Computed values

crystal & space group & system & experiment & functional & remark & result \\
\hline
gold cobalt sulfide AuCoS2 & R-3m, No. 166 & - & - & DFT-LDA & - & bulk modulus B 137 GPa \\
cesium vanadium chloride CsVCl6 & F-43m, No. 216 & - & - & SCAN & doubtful & hole effective mass (harmonic mean over directions) 2.291 m_0 \\
chromium nitride Cr2N & P42/mnm, No. 136 & - & Cr2N (P-31m): volume = 9.97 Å³/atom (diffraction) & mBEEF & - & cell volume per atom 9.6 A^3/atom \\
Ta2VO6 & P42/mnm & +2% biaxial strain in the (001) plane & unstrained Ta2VO6 (P42/mnm): volume = 11.05 Å³/atom (diffraction) & r²SCAN & not the ground state & cell volume per atom 11.9 A^3/atom \\
Cd2GeN4Si & I-42m, No. 121 & biaxial ε_∥ = +3%, (001) plane & - & MS-B86bl & - & CBM effective mass 0.12 m_0 \\
scandium tantalum niobium oxide Sc2TaNbO8 & Pnc2, No. 30 & - & - & GGA-PBEsol & - & CBM effective mass 1.64 m_0 \\
A7 Sb & - & - & volume = 29.96 Å³/atom (4 K, diffraction) & optB88-vdW & - & cell volume per atom 33.1 A^3/atom \\
dry ice (CO2) & - & - & - & GW (G₀W₀@HSE06) & - & calculated E_gap 11.24 eV \\
Fe6Ge4Si2Ti & P6/mmm, No. 191 & uniaxial strain ε = -1.5% along [1-100] & - & GGA-PBEsol & doubtful & unit-cell edge length a 4.830 Å; cell length c 7.817 Å; theoretical density 7.595 g/cc; mean nearest-neighbor separation 2.413 Å; distance from silicon to the closest atom in its first coordination shell 2.346 Å; longest Si bond length in the first coordination shell 2.355 Å \\
tantalum ruthenium germanide TaRuGe & P-6m2, No. 187 & - & - & HSE & - & Debye temperature from elastic constants 373.1 K \\
Mg-Cu-Sn compound Mg3Cu4Sn & I4/mmm, No. 139 & - & - & GGA-PBEsol & without LO-TO splitting & top zone-centre optical mode 298 1/cm \\
scandium bismuth phosphide Sc6Bi2P & P-62m, No. 189 & - & - & SCAN+rVV10 & - & ΔH_f -0.86 eV atom⁻¹ \\
zirconium titanium silicide ZrTiSi2 & Pmm2, No. 25 & - & - & GGA-PBEsol & - & average DOS within approximately ±0.4 eV of the Fermi level 0.572 states/eV per atom \\
Cd6S3Se4Sn & R3m, No. 160 & - & - & PET-OMAD-S (machine-learned potential) & - & ΔH_f -0.49 eV atom⁻¹ \\
Ni-Zn compound Ni8Zn & I4/mmm, No. 139 & - & - & GGA-PBEsol & - & average DOS within approximately ±0.2 eV of the Fermi level 1.553 states/eV per atom; spin polarisation near the Fermi level -69.19 %; Hill-averaged shear modulus G_H 96.95 GPa; Hill-averaged Young's modulus 253.1 GPa; elastic tensor component C11 373.8 GPa; elastic tensor component C12 97.56 GPa \\
palladium germanide Pd7Ge & Fm-3m, No. 225 & - & - & PET-OMat-S (machine-learned potential) & - & longitudinal wave velocity of the polycrystalline aggregate 4.299 km s⁻¹; transverse sound velocity v_t of the polycrystalline aggregate 1.750 km s⁻¹; Debye temperature from elastic constants 237.9 K \\